Simulation summary

Ba2LiO4Sc (P4/mmm, No. 123), under biaxial strain of +1% in the (001) plane | PBEsol | calculated minimum direct energy gap 1.853 eV
SnGeO4 (Cmmm), +2% biaxial strain in the (001) plane | rigid-ion Morse (force field) | total energy per atom referenced to zero strain 11.98 meV per atom | average in-plane normal stress (+ tensile, − compressive) 8.716 GPa
BCT-OZn, -1% [001] uniaxial strain | PBE (remark: without LO-TO splitting) | highest-frequency Γ mode without LO–TO splitting 555 cm⁻¹ [observed: OZn (P63mc): highest zone-centre phonon 552 cm⁻¹ (the silent B1 mode, at 10 K, by inelastic neutron scattering, on a single crystal)]
BaCaO8W2 (I-4, No. 82), at the lattice parameters of BaSrW2O8 | PBEsol | nearest-neighbor distance averaged over all atoms 1.941 Å | average Ca-site bond length (8 nearest neighbors) 2.600 Å
Bi2FeO6Ru (R3, No. 146), +1.6% [0001] uniaxial strain | PBEsol (remark: doubtful) | total energy per atom referenced to zero strain 0.390 meV per atom | σ (uniaxial, tension positive) 0.922 GPa
Co3Fe2Ni3 (P4mm, No. 99) | MS2 | density of states N(E) averaged over approximately E_F ± 0.2 eV 0.588 states/eV per atom | spin polarization near the Fermi level -50.09 % | maximum local spin moment 2.900 Bohr magnetons
YCI, sheet, +3% uniaxial strain along a shortest lattice vector | PBE | density of states N(E) averaged over approximately E_F ± 0.2 eV 0.288 states/eV per atom | total energy per atom referenced to zero strain 5.854 meV per atom | σ_2D (uniaxial, tensile positive) 2.613 N/m
C2SiTa (Pmm2, No. 25) | r2SCAN | density of states N(E) averaged over approximately E_F ± 0.2 eV 0.312 states/eV per atom
TaW3 (P2/m, No. 10), at the lattice parameters of W3Mo | PBE | density of states N(E) averaged over approximately E_F ± 0.2 eV 0.346 states/eV per atom | average Fermi velocity 7.774 10⁵ m/s
PdNiGeSi (Pm), at 6 GPa | r2SCAN | a 5.418 Å | cell parameter along the b axis 3.391 Å | cell length c 11.81 Å | density 8.136 g cm⁻³ | nearest-neighbor distance averaged over all atoms 2.343 Å | minimum first-shell distance around Ge 2.340 Å
FeMnNi3Pd3 (P-4m2, No. 115) | PET-OMat-S (machine-learned potential) (remark: without LO-TO splitting) | highest-frequency Γ mode without LO–TO splitting 251 cm⁻¹
Co3Fe2Pt3 (Cmmm, No. 65), at p = 20 GPa | LDA | total magnetic moment per atom 1.34 Bohr magnetons per atom
TiSi3O8 (Fmm2) | PBE (remark: doubtful: it includes the strain energy of another functional's geometry) | formation energy per atom -2.87 eV per atom
CoCu (C2/m, No. 12), +0.8% [100] uniaxial strain | PET-OMat-S (machine-learned potential) | total energy per atom referenced to zero strain 0.363 meV per atom | σ (uniaxial, tension positive) 1.264 GPa
Al5La3MnO14 (P321, No. 150) | PBE+U | V/N 12.6 Å3/atom
O4SiSn (Pc, No. 7) | PBEsol | minimum first-shell distance around Sn 1.939 Å | longest Sn bond length in the first coordination shell 1.946 Å